compound, space group, system, theory, atomic volume [A^3/atom], measured
MnGeBr₄, C2/m, -, r²SCAN+rVV10, 28, -
TlBa₂SbO₆, Fm-3m, under biaxial strain of -1.5% in the (001) plane, r2SCAN, 15, -
RuPt₉Mg₂, P4/mmm, -, r²SCAN+rVV10, 15, -
Ti₂ZrBa₃O₉, Amm2, under biaxial strain of +1% in the (001) plane, PBEsol, 13, -
C₆H₆O₇, P2₁2₁2₁, pressurized to 1.5 GPa, PET-MAD-S 1.6+D3(BJ) (machine-learned potential), 9, "C6H6O7 (P212121) at ambient pressure: volume = 9.64 Å³/atom (292 K, diffraction)"
Y3Ta2N5O2, I4/mmm, at 10 GPa, PBEsol, 13, -
Pt₆Hf₄CdMg₃, Pm, -, rVV10, 19, -
AgMnSnSe4, Imma, -, PET-OMat-S (machine-learned potential), 24, -
Ca₆STeSe₄, C2/m, -, PBEsol, 26, -
Co₃Fe₂V₂, R3m, -, SevenNet-0 (machine-learned potential), 12, -
Cu₂ScYO₄, P-3m1, under biaxial strain of -3.6% in the (0001) plane, PBEsol, 13, -
Cd₂Ag₄SiGeSe₄Te₄, C2, -, r2SCAN, 29, -
SnCa₂O₄, Pbam, under biaxial strain of -1.5% in the (010) plane, HSE06, 13, unstrained SnCa2O4 (Pbam): volume = 13.02 Å³/atom (diffraction)
W₃Si₂, P4/mbm, -, r2SCAN, 14, -
TaWIrPt5, Amm2, -, PET-OMat-S (machine-learned potential), 16, -
Pb₂Te₂Se, Cmcm, -, SevenNet-l3i5 (machine-learned potential), 33, -